Simulation summary

According to r2SCAN+rVV10, trigonal Fe2AlSb (space group P3m1, trigonal) has a cell volume per atom of 17.4 Å³ per atom.
According to r2SCAN+rVV10, CuAuSeO4 (space group Imma) has a cell volume per atom of 12.1 Å³ per atom.
At the r2SCAN+rVV10 level, monoclinic MnZr3N5 (space group C2/m, monoclinic) shows a cell volume per atom of 11.5 Å³ per atom.
At the r2SCAN level, MnNb2N3 (space group P63/mcm) shows a cell volume per atom of 10.5 Å³ per atom.
According to r2SCAN, tetragonal CrFeGe (space group I4/mmm, tetragonal) has a cell volume per atom of 14.3 Å³ per atom.
At the r2SCAN level, Li6Ba6BeB47 (space group P4mm) shows a cell volume per atom of 10.5 Å³ per atom.
According to r2SCAN+rVV10, cubic SbTe3 (space group Im-3m, cubic) has a cell volume per atom of 31.4 Å³ per atom.
According to r2SCAN, trigonal YMgAuO3 (space group P3m1, trigonal) has a cell volume per atom of 14.8 Å³ per atom.
According to r2SCAN, orthorhombic RbNaCoMnSe3 (space group P2_12_12_1, orthorhombic) has a cell volume per atom of 26.1 Å³ per atom.
According to r2SCAN, trigonal Ba2GeO3 (space group P-3, trigonal) has a cell volume per atom of 19.6 Å³ per atom.
According to r2SCAN, trigonal MgSi5 (space group P31m, trigonal) has a cell volume per atom of 20.0 Å³ per atom.
According to r2SCAN+rVV10, monoclinic BiSbS (space group C2/m, monoclinic) has a cell volume per atom of 28.9 Å³ per atom.
According to HSE06, rhombohedral KBi2ScTiOs2O12 (space group R3, rhombohedral) has a cell volume per atom of 13.0 Å³ per atom.
At the r2SCAN+rVV10 level, tetragonal GeV2S5 (space group P-4m2, tetragonal) shows a cell volume per atom of 18.8 Å³ per atom.
When In2Se3 (R-3m) is measured, the volume is 27.85 Å³/atom (diffraction). At the r2SCAN+rVV10 level, β-In2Se3 shows a cell volume per atom of 25.4 Å³ per atom.
At the r2SCAN+U level, orthorhombic TaWO4 (space group Pmn2_1, orthorhombic) shows a cell volume per atom of 12.0 Å³ per atom.